Within GFN1-xTB (tight binding), Ga2AlAs3 (I-4m2) is found to have a compression modulus of 59 GPa.

Fe<sub>4</sub>Co<sub>3</sub>Pd (Im-3m) was studied in EAM (force field), where its V/N equals 11.8 Å³ per atom.

Within DFT-LDA, Ga<sub>4</sub>N (P-43m) is found to have a formation enthalpy of 0.14 eV per atom.

Within DFT (PBEsol), InGaAlN<sub>3</sub> (Cmc2<sub>1</sub>) (at a pressure of 10 GPa) is found to have a unit-cell parameter a of 3.198 angstrom, a lattice parameter b of 16.79 angstrom, a lattice parameter c of 5.216 angstrom, a calculated density of 6.011 g/cm^3, an avg. NN distance r<sub>NN</sub> of 1.904 angstrom and a shortest center-to-vertex distance in the Al coordination polyhedron of 1.848 angstrom.

MgIn (Pm-3m) was studied in SevenNet-0 (machine-learned potential), where its V/N equals 23.7 Å³ per atom. When MgIn (P4/mmm) is measured, the volume is 23.03 Å³/atom (diffraction).

Within DFT (PBEsol), CaAgCoAs2 (I-4m2) (remark: not the ground state) is found to have a magnetic moment per atom of 0.17 μ_B/atom.

Pt<sub>3</sub>Sn<sub>7</sub> (Im-3m) was studied in r2SCAN meta-GGA, where its calculated density equals 10.32 g/cm^3, its avg. NN distance r<sub>NN</sub> equals 2.808 angstrom, its unit-cell parameter a equals 9.695 angstrom and its average Sn-site bond length (first coordination sphere) equals 2.957 angstrom.

Within DFT (PBE), ordered Hf<sub>0.5</sub>Ti<sub>0.5</sub>O<sub>2</sub> (Pc) (cell parameters taken from HfZrO<sub>4</sub>) is found to have a calculated E<sub>gap</sub> of 2.76 eV. Experiment gives Hf0.5Ti0.5O2 (orthorhombic, Pbcn) an optical gap of 3.42 eV (film, as deposited, indirect allowed transition, XPS Hf:Ti 0.48:0.52, optical absorption).